Compound & Symmetry & Case & Theory & Remark & Result & experimental value \\
\hline
terbium rhodium silicide (Tb$_{2}$Rh$_{6}$Si) & Fm$\bar{3}$m & - & DFT (r2SCAN) & 4f moments left out & total magnetic moment per atom 0.00 μB per atom & - \\
Au2S3 & Fdd2 & (110) surface & r2SCAN+rVV10 & - & E$_{surf}$ 0.33 J/m^2 & - \\
Y2SnSe & R-3m & - & DFT (r2SCAN) & - & total magnetic moment per atom 0.00 μB per atom & - \\
zirconium indium germanide (Zr$_{4}$InGe$_{7}$) & Pmm2 & spin-orbit: if heavy & DFT (r2SCAN) & - & electrical resistivity due to phonon scattering at 300 K in the direction of highest conductivity (r²SCAN plus any spin-orbit coupling correction) 21.53 μΩ cm; ρ$_{max}$/ρ$_{min}$ over directions (r2SCAN, SOC-corrected where applicable) 3.64; phonon-limited resistivity at 77 K from the Ziman formula (r2SCAN, including any spin-orbit correction) 4.39 μΩ cm; phonon-limited TCR at 300 K 0.368 % per K; Drude relaxation time at 300 K (r2SCAN, with any spin-orbit correction) 17.4 fs; plasma frequency ω$_{p}$ (r²SCAN, with any spin-orbit correction) 2.98 eV & - \\
Zn$_{4}$Se$_{3}$S & P$\bar{4}$3m & - & r2SCAN+rVV10 & - & shear modulus of elasticity 31 GPa; Young's modulus E 81 GPa & - \\
VSiO3 & R-3 & - & r2SCAN+U & - & bulk elastic modulus 228 GPa & - \\
manganese iron boride (MnFe$_{2}$B$_{4}$) & Immm & - & DFT (r2SCAN) & - & maximum magnetic moment on an individual atom 2.42 μ_B; μ$_{0M}$ 0.00 T; absolute spin polarisation at the Fermi level 0.00 %; energy of the lowest non-ferromagnetic order relative to the ferromagnetic state -34 meV per magnetic atom & - \\
indium tin telluride (In$_{2}$SnTe) & I$\bar{4}$2d & - & r2SCAN+rVV10 & - & average volume per atom 36.0 Å3/atom & - \\
Sc5Te8 & C2/m & - & the Boltzmann equation for a metal (on r2SCAN's electron-phonon coupling, with PBEsol's spin-orbit correction) & - & conduction-electron mean free path at 300 K calculated with r2SCAN plus any correction for spin-orbit interaction 8.8 nm; phonon contribution to the electrical resistivity at 300 K at the r2SCAN level, with any spin-orbit coupling (SOC) correction included 67.29 μΩ cm; r2SCAN resistivity of a square wire of width 8 nm at 300 K, including any spin-orbit correction 109.8 μΩ cm; Drude relaxation time at 300 K (r2SCAN, with any spin-orbit correction) 20.7 fs; resistivity anisotropy ρ$_{max}$/ρ$_{min}$ 2.18; minimum eigenvalue of the electron-phonon resistivity tensor ρ$_{e}$-ph at 300 K 55.05 μΩ cm & - \\
V$_{13}$Re$_{2}$ intermetallic & P$\bar{1}$ & (100) facet & DFT (r2SCAN) & - & E$_{surf}$ 2.92 J/m^2 & - \\
lithium cadmium indium selenide (LiCd$_{2}$InSe$_{4}$) & Pmn2$_{1}$ & temperature: 300, carriers: holes, doping: 19 & DFT (r2SCAN) & - & ratio of the maximum p-type power factor along the best axis to the worst-axis power factor at the same carrier concentration (AMSET, 300 K) 1.1; peak p-type ZT at 300 K with an assumed lattice thermal conductivity 0.30; hole deformation potential 1.3 eV; AMSET input high-frequency relative permittivity 5.7; static dielectric constant used in AMSET 8.9 & - \\
Bi$_{3}$SbTe$_{6}$ & P2$_{1}$/m & - & r2SCAN+rVV10 & - & wavenumber of the softest optical phonon 14 cm^-1; highest Γ-point phonon frequency including LO–TO splitting 165 cm^-1 & - \\
Fe$_{3}$Co$_{4}$Ga intermetallic & R$\bar{3}$m & (01$\bar{1}$8) facet & DFT (r2SCAN) & - & WF 4.81 eV & - \\
cubic perovskite SrZrO$_{3}$ & - & - & DFT (r2SCAN) & - & enthalpy of formation -3.54 eV atom⁻¹ & SrZrO3 (Pnma): formation enthalpy = -1767.3 kJ/mol (298 K) \\
NiTeO$_{4}$ & P2/c & - & HSE06, on the structure from r2SCAN+U & - & ε$_{inf}$ 4.30 & - \\
Ca$_{11}$Cu$_{4}$In$_{9}$ intermetallic & Cmmm & - & DFT (r2SCAN) & - & total magnetic moment per atom 0.00 μB per atom & - \\
CdSb-type ZnAs & - & - & Boltzmann equation in r2SCAN+rVV10 & - & wave-like tunneling fraction of the lattice thermal conductivity at 300 K from the Boltzmann transport equation with r2SCAN 5.97 %; ratio of maximum to minimum directional lattice thermal conductivity at 300 K from the Boltzmann transport equation with the r2SCAN functional 1.21; smallest principal value of the lattice thermal conductivity tensor at 300 K from the Boltzmann transport equation with r²SCAN 3.12 W/mK; average frequency-normalised phonon linewidth at 300 K (Boltzmann transport, r2SCAN) 3.61 %; directionally averaged lattice thermal conductivity κ$_{L}$ at 300 K from the r2SCAN phonon BTE 3.51 W/mK & thermal conductivity = 2 W/(m K) (295 K, total conductivity measured at 2-400 K) \\
HfMoTc$_{2}$ intermetallic & Fm$\bar{3}$m & (110) facet & DFT (r2SCAN) & - & E$_{surf}$ 2.80 J/m^2 & - \\
wurtz-stannite Ag$_{2}$CdGeS$_{4}$ & - & - & r2SCANh & - & calculated band-gap energy 1.74 eV & Ag2CdGeS4 (orthorhombic, Pna2_1, Pna21): band gap = 2.32 eV \\
AgAsSe$_{2}$ & R$\bar{3}$m & - & r2SCAN+rVV10 & - & density 6.71 g cm⁻³; signed distance to the hull of all other phases (positive above) 42 meV atom⁻¹; E$_{coh}$ 3.01 eV atom⁻¹; density of states at the Fermi energy 0.03 per eV per atom & - \\
radium yttrium indium oxide (RaYInO$_{4}$) & Pca2$_{1}$ & - & hybrid DFT (HSE06) & - & calculated E$_{g}$ (direct) 3.44 eV; calculated band gap including spin-orbit coupling 3.34 eV; density 7.13 g cm⁻³; signed distance to the hull of all other phases (positive above) 111 meV atom⁻¹ & - \\
SrCaMn(PO$_{4}$)$_{2}$ & P$\bar{1}$ & - & r2SCAN+U & without scattering by spins & lattice thermal conductivity along the a axis at 300 K from the Boltzmann transport equation with r2SCAN+U 1.67 W/mK; lattice thermal conductivity along the b axis at 300 K (BTE, r2SCAN+U) 1.82 W/mK; κ$_{L}$ along c at 300 K (r2SCAN+U, phonon BTE) 1.70 W/mK; maximum directional κ$_{L}$ at 300 K from the r2SCAN+U phonon Boltzmann transport equation 2.00 W/mK; average lattice thermal conductivity of the isotopically pure crystal at 300 K (BTE, r2SCAN+U) 1.78 W/mK & - \\
P$_{4}$Se$_{3}$ & Pnma & - & hybrid DFT (HSE06) & - & calculated band-gap energy 2.43 eV & - \\
In3S4 & Fd-3m & - & DFT (r2SCAN) & - & enthalpy of formation -0.68 eV atom⁻¹ & - \\